We ran WC on Ge substituting for Sn in MgTl2SnS4 (I-42m) (1 in 4) (remark: doubtful: it includes the strain energy of another functional's geometry) and found that its substitution energy is 0.1 eV.
We ran r2SCAN on the N_Se defect (4-fold site) in CsYZnSe₃ (Cmcm) (1 in 18) and found that its substitution energy is 3.5 eV.
When CaHgO₂(112̄0) surface (P6₃/mmc) (3.6 Å film) is calculated with r2SCAN, the average nearest-neighbor distance is 2.011 Å, the separation of the film's two opposite outermost atomic planes is 1.954 Å and the separation of the closest pair of atoms is 1.946 Å.
When Ta₁₀W(1 0 0) surface (C2/m) (5.8 Å film) is calculated with PBEsol, the work function φ is 3.7 eV.
We ran r2SCAN+D3(BJ)-ATM on P substituting for Si (site 3 of 3) in Si5GeSn4 (I-4m2) (1 in 15) and found that its substitution energy is 0.3 eV.
We ran HSEsol on Fr₂ScInCl₆ (Fm3̄m) and found that its calculated smallest valence-to-conduction band gap at the same k-point is 3.894 eV.
We ran PBEsol on the neutral V_W defect in Nb₂WCo₉ (P4/mmm) (48-atom cell) (remark: doubtful: the average over energy may be far from the value at the Fermi level itself, and can even change the other way) and found that its density of states within about 0.4 eV of the Fermi energy is 1.198 states/eV per atom.
We ran HSE06 on the Lu_Pt defect in L10 CoPt (P4/mmm) (1 in 16) and found that its substitution energy is -0.2 eV.
We ran PBEsol on N substituting for O in Y2BiO2 (I4/mmm) (1 in 10) and found that its substitution energy is 4.1 eV.
When PtCuZn₃(0 0 1) surface (C2/c) (8.7 Å film) is calculated with HSE06 (remark: doubtful), the density of states within about 0.2 eV of the Fermi energy is 0.292 states/eV per atom.
When Al₄GaNP₄ (Imm2) is calculated with SCAN, the calculated bandgap energy is 0.9 eV.
We ran Stillinger-Weber (force field) on ZnCd5Se3Te3 (Pm) and found that its volume is 30 Å^3/atom.
We ran TM on chalcopyrite magnesium silicon arsenide (I4̄2d) and found that its calculated width of the largest electronic gap close to EF is 1.218 eV and its calculated HOMO-LUMO gap is 1.218 eV. When MgSiAs2 (I-42d) is measured, the optical gap is 1.83 eV (at an unstated temperature).
We ran PET-OMAD-S (machine-learned potential) on Ta₅Mo₂(1 0 0) surface (I4/mmm) (6.4 Å film) and found that its γ_surf is 3.2 J/m².
When the Zn_Ni defect in Ir₂CoNi (I4/mmm) (1 in 8) is calculated with r2SCAN+rVV10 (remark: doubtful), the total magnetization of the cell is 32.02 μ_B.
When the (010) surface of Ti3Nb (Amm2) (7.9 Å film) is calculated with PBEsol, the γ_surf is 2.0 J/m².